Task: estimate the DFT-PBEsol result for zinc-blende YN.
Answer: speed of sound (shear waves, polycrystal) 2.583 km/s and θ_D^el 332.1 K

Q: What does DFT-PBE give for cubic perovskite PbZrO3 (relaxed from Pm-3m)?
A: The speed of sound (shear waves, polycrystal) is 3.146 km/s and the θ_D^el is 426.6 K.

Q: What does DFT (r2SCAN) give for SiGe (Imm2)?
A: The speed of sound (shear waves, polycrystal) is 3.584 km/s and the θ_D^el is 419.1 K.

Q: What does PET-OMat-S (machine-learned potential) give for Si?
A: The speed of sound (shear waves, polycrystal) is 5.118 km/s and the θ_D^el is 616.7 K.
In experiments on it, the transverse speed of sound is 5.3 km/s (cubic) and the Debye temperature is 625 K (diamond, mean value).

Task: estimate the DFT-PBE result for Mn2FeCo (Pmm2) (remark: doubtful).
Answer: speed of sound (shear waves, polycrystal) 4.299 km/s and θ_D^el 651.4 K

Q: What does r2SCAN+D3(BJ) give for In2PAs (R3m)?
A: The speed of sound (shear waves, polycrystal) is 2.462 km/s and the θ_D^el is 273.6 K.

Q: What does DFT-PBEsol give for orthorhombic TiMo (Cmmm, no. 65)?
A: The speed of sound (shear waves, polycrystal) is 2.430 km/s and the θ_D^el is 328.9 K.

Q: What does GFN1-xTB (tight binding) give for GaP?
A: The speed of sound (shear waves, polycrystal) is 3.266 km/s and the θ_D^el is 382.6 K.
In the lab, GaP (F-43m) shows a transverse speed of sound of 3.75 km/s and a Debye temperature of 446 K (sphalerite).

Q: What does GFN1-xTB (tight binding) give for monoclinic Si6Ge5Sn (Cm, no. 8)?
A: The speed of sound (shear waves, polycrystal) is 3.030 km/s and the θ_D^el is 351.2 K.

Task: estimate the PBE+D3 result for rhombohedral BAlAsSb (R3m, no. 160).
Answer: speed of sound (shear waves, polycrystal) 3.448 km/s and θ_D^el 411.4 K

Task: estimate the DFT-PBEsol result for Ga2Al2B3As7 (I-4m2).
Answer: speed of sound (shear waves, polycrystal) 3.482 km/s and θ_D^el 433.8 K

Task: estimate the DFT-PBE result for tetragonal Al3P2As (I-4m2, no. 119).
Answer: speed of sound (shear waves, polycrystal) 4.005 km/s and θ_D^el 475.0 K

Q: What does DFT-PBEsol give for YIn2N3 (Immm)?
A: The speed of sound (shear waves, polycrystal) is 3.561 km/s and the θ_D^el is 499.3 K.

Q: What does GFN1-xTB (tight binding) give for TiO2 (P3221)?
A: The speed of sound (shear waves, polycrystal) is 2.127 km/s and the θ_D^el is 278.9 K.
Experiment gives TiO2 (P42/mnm) a Debye temperature of 781 K (from elastic constants, from Voigt-Reuss-Hill speeds of measured elastic constants). Experiment gives TiO2 (rutile, P42/mnm) a transverse speed of sound of 5.04 km/s.

Q: What does SevenNet-0+D3(BJ) (machine-learned potential) give for rhombohedral ScIn2GaO6 (R-3, no. 148) (R-3-ordered, unlike-pair fraction 100%)?
A: The speed of sound (shear waves, polycrystal) is 3.165 km/s and the θ_D^el is 463.1 K.

Q: What does DFT-PBEsol give for tetragonal GaAlP2 (P-4m2, no. 115)?
A: The speed of sound (shear waves, polycrystal) is 3.893 km/s and the θ_D^el is 472.2 K.

Q: What does DFT-PBE give for Al3P2Sb (Imm2)?
A: The speed of sound (shear waves, polycrystal) is 3.574 km/s and the θ_D^el is 412.4 K.

Task: estimate the DFT (LDA) result for trigonal SnSiC2 (P3m1, no. 156).
Answer: speed of sound (shear waves, polycrystal) 4.902 km/s and θ_D^el 692.4 K

Q: What does PBEsol+D3 give for trigonal Al2AsSb (P3m1, no. 156)?
A: The speed of sound (shear waves, polycrystal) is 2.857 km/s and the θ_D^el is 320.0 K.

Task: estimate the DFT-PBEsol result for trigonal In2AlN3 (P3m1, no. 156).
Answer: speed of sound (shear waves, polycrystal) 3.269 km/s and θ_D^el 454.4 K

Task: estimate the r2SCAN+D4 result for Na3SI (Pm-3m).
Answer: speed of sound (shear waves, polycrystal) 2.245 km/s and θ_D^el 241.0 K

Task: estimate the DFT-PBEsol result for NaMgF3 (Cmcm) (started as Cmc21).
Answer: speed of sound (shear waves, polycrystal) 3.269 km/s and θ_D^el 486.0 K

Q: What does SevenNet-0 (machine-learned potential) give for monoclinic ScInSi2O7 (C2/m, no. 12)?
A: The speed of sound (shear waves, polycrystal) is 3.877 km/s and the θ_D^el is 562.5 K.

Task: estimate the GFN1-xTB (tight binding) result for PbSi2N4 (Imma).
Answer: speed of sound (shear waves, polycrystal) 4.261 km/s and θ_D^el 638.0 K